{"formula": "NiSnF6", "sg": "R-3", "experiment": "volume = 13.18 Å³/atom (diffraction)", "xc": "MACE-MPA-0 (machine-learned potential)", "atomic volume [Å3/atom]": 13.8}
{"formula": "ScSb3S6", "sg": "R-3", "xc": "GGA-PBEsol", "atomic volume [Å3/atom]": 24.9}
{"formula": "HfZrTi2Ni4Ge4", "sg": "Pm", "xc": "PET-MAD-S 1.6 (machine-learned potential)", "atomic volume [Å3/atom]": 15.7}
{"formula": "Ti2TaMo3", "sg": "Cmm2", "xc": "PET-OMAD-S (machine-learned potential)", "atomic volume [Å3/atom]": 15.8}
{"formula": "CaMg2Cu2", "sg": "I4/mmm", "xc": "MS1", "atomic volume [Å3/atom]": 20.7}
{"formula": "Hf2SSe2Te", "sg": "P3m1", "case": "uniaxially strained by -0.75% along [11-20]", "xc": "HSE06+D3(BJ)", "atomic volume [Å3/atom]": 24.0}
{"formula": "BaAu3Ge", "sg": "I4mm", "xc": "TM", "remark": "doubtful: the cell isn't fully relaxed", "atomic volume [Å3/atom]": 22.8}
{"formula": "Sn4PbGeSi2", "sg": "Cm", "case": "biaxially strained by +3% in the (001) plane", "xc": "HSEsol", "atomic volume [Å3/atom]": 30.0}
{"formula": "Sr2NiCuSb2", "sg": "P-6m2", "xc": "GGA-PBEsol", "atomic volume [Å3/atom]": 24.9}
{"formula": "NiCuSb2", "sg": "P-3m1", "case": "biaxially strained by -2% in the (11-20) plane", "experiment": "unstrained NiCuSb2 (P-3m1): volume = 18.26 Å³/atom (diffraction)", "xc": "CHGNet 0.3.0 (machine-learned potential)", "atomic volume [Å3/atom]": 18.4}
{"formula": "AlIn2GaS2Se4", "sg": "P1", "xc": "GGA-PBEsol", "atomic volume [Å3/atom]": 25.5}
{"formula": "PtAg", "sg": "P63/mmc", "xc": "GGA-PBEsol", "atomic volume [Å3/atom]": 15.6}
{"formula": "CaH4O2BrCl", "sg": "Imm2", "xc": "MS1", "atomic volume [Å3/atom]": 18.3}
{"formula": "FrLiHgSe2", "sg": "I-4m2", "xc": "PET-MAD-S 1.6 (machine-learned potential)", "atomic volume [Å3/atom]": 30.3}
{"formula": "LiSc2NbO6", "sg": "R3", "case": "biaxially strained by +1.5% in the (0001) plane", "xc": "HSE", "atomic volume [Å3/atom]": 11.8}
{"formula": "CdAsS2Br", "sg": "C2/m", "xc": "GGA-PBEsol", "atomic volume [Å3/atom]": 22.7}
{"formula": "Sr3SiO", "sg": "Imma", "experiment": "Sr3SiO (Pnma): volume = 25.54 Å³/atom (diffraction)", "xc": "PET-OMAD-S (machine-learned potential)", "atomic volume [Å3/atom]": 24.8}
{"formula": "In3Ga5N8", "sg": "P3m1", "xc": "r²SCAN+D3(BJ)", "atomic volume [Å3/atom]": 12.8}
{"formula": "Au2Ga2SeS3", "sg": "Cm", "xc": "r²SCAN", "atomic volume [Å3/atom]": 24.6}
{"formula": "WCu2", "sg": "P6/mmm", "xc": "DFT-LDA", "atomic volume [Å3/atom]": 12.4}
{"formula": "Zr2Mo2CN", "sg": "P2/m", "xc": "GGA-PBEsol", "atomic volume [Å3/atom]": 13.9}
{"formula": "GaBP2", "sg": "P3m1", "case": "biaxially strained by -1.5% in the (0001) plane", "xc": "PET-OMAD-S+D3(BJ) (machine-learned potential)", "atomic volume [Å3/atom]": 14.7}
{"formula": "ZrGa2Ge", "sg": "I4/mmm", "xc": "PET-OMAD-S (machine-learned potential)", "atomic volume [Å3/atom]": 17.0}
{"formula": "AgHS", "sg": "Aem2", "xc": "PET-OMat-S+D3(BJ) (machine-learned potential)", "remark": "doubtful: it relaxed to a cell whose proportions differ from the given one's by over 8%", "atomic volume [Å3/atom]": 17.9}